Calculated properties

With r²SCAN+U+rVV10, we obtain for Mn2(TeO3)Br2 (P21/m) a n(Te 5p) per atom summed over filled states of 1.9, a normalized first moment of the occupied Te 5p projected density of states about the VBM of -5.01 eV, a n(Br 4p) per atom summed over filled states of 5.6 and a normalized first moment of the occupied Br 4p projected density of states about the VBM of -2.22 eV.
Calculations on K₃NpF₆ (P2₁/c) with HSE06 yield a computed band gap of 2.64 eV.
With r²SCAN, we obtain for Au₁₀Zn₂Bi (Fmmm) a n(Bi 6p) per atom summed over filled states of 3.3 and a DOS-weighted average of E − EF over occupied Bi 6p states of -3.23 eV.
With r²SCAN, we obtain for V₂CoIr₅ (Pbam) a nearest-neighbour bond length d(V–Ir) of 2.58 Å and a nearest-neighbour bond length d(Co–Ir) of 2.60 Å.
Calculations on Cu₄GeS₄ (P2₁/c) with r²SCAN yield a n(Cu 3d) per atom summed over filled states of 9.8, a normalized first moment of the occupied Cu 3d projected density of states about the VBM of -2.30 eV, a n(Ge 4s) per atom summed over filled states of 1.3, a normalized first moment of the occupied Ge 4s projected density of states about the VBM of -10.66 eV, a n(Ge 4p) per atom summed over filled states of 2.1 and a n(S 3p) per atom summed over filled states of 4.8.
Calculations on Mn4FeNi15 (P4/mmm) with r²SCAN yield a magnetization of 1.45 T and a P(EF) of -33 %.
With r²SCAN+U, we obtain for FrEuMo₂O₈ (P3̄m1) a n(Eu 5d) per atom summed over filled states of 1.1, a normalized first moment of the occupied Eu 5d projected density of states about the VBM of -2.76 eV, a n(Eu 4f) per atom summed over filled states of 6.1, a normalized first moment of the occupied Eu 4f projected density of states about the VBM of -0.73 eV, a n(Mo 4d) per atom summed over filled states of 3.4 and a normalized first moment of the occupied Mo 4d projected density of states about the VBM of -3.55 eV.
With r²SCAN with spin–orbit coupling, we obtain for Rb₁₂O₅F₂ (C2/m) a VB spin splitting of 0.00 meV, a valence-band spin-splitting coefficient α of 0.00 eV Å, a spin splitting ΔCB of 0.00 meV and a conduction-band spin-splitting coefficient α of 0.00 eV Å.
Calculations on BaAg₂PuCl₈ (P1̄) with r²SCAN+U yield a Pu spin moment magnitude (with SOC) of 3.72 μ_B and a total spin mag. moment incl. SO coupling of 3.85 μB per formula unit.
With r²SCAN, we obtain for Pd2SnSb (Pmma) a nearest-neighbour bond length d(Pd–Sb) of 2.73 Å and a nearest-neighbour bond length d(Pd–Sn) of 2.74 Å.
Calculations on Li₆Sn₂O₇ (P1̄) with HSE06 yield a computed direct gap Eg^dir of 4.64 eV, a computed band gap in the presence of spin-orbit coupling of 4.64 eV and a computed spin-orbit-corrected direct band-gap energy of 4.64 eV.
Calculations on Y₂CuAu₃Ge₄ (P4̄m2) with r²SCAN yield an unscreened Drude plasma frequency ħω_p of 3.69 eV, an unscreened plasma energy (minimum over polarisation directions) of 2.16 eV, a lowest plasmon energy of 14.84 eV, a percentage of solar radiation absorbed by an opaque slab of 42 %, a visible transmittance T_vis at a film thickness of 10 nm of 21 % and a hyperbolic spectral bandwidth Δ(ħω) of 0.00 eV.
With HSE06, we obtain for Mn₄TiS₈ (R3̄m) a computed band gap of 0.00 eV.
With r²SCAN, we obtain for half-Heusler ZrCoSb (F-43m) a pressure derivative of the band gap of 5.1 meV/GPa, a computed volumetric deformation potential of the energy gap of -0.75 eV, a computed aV (lowest direct gap) of -2.11 eV and a bulk modulus under hydrostatic loading of 146 GPa. In experiments on ZrCoSb (F-43m), the bulk modulus is 135 GPa.
Calculations on MgAgCd₂ (Pmmn) with r²SCAN yield an Ag 4d partial density of states at the Fermi level per eV per Ag atom of 0.028 and a Cd 4d partial density of states at the Fermi level per eV per Cd atom of 0.004.
With r²SCAN, we obtain for Ba2SrTaO6 (C2/m) a principal EFG component Vzz at the Ba site of -5.06 ×10²¹ V/m², a ηQ(Ba) of 0.87, an absolute value of the nuclear quadrupole coupling constant of barium of 28.8 MHz, a highest NQR transition frequency for Ba of 16.1 MHz, a principal EFG component Vzz at the Sr site of -3.70 ×10²¹ V/m² and a ηQ(Sr) of 0.04.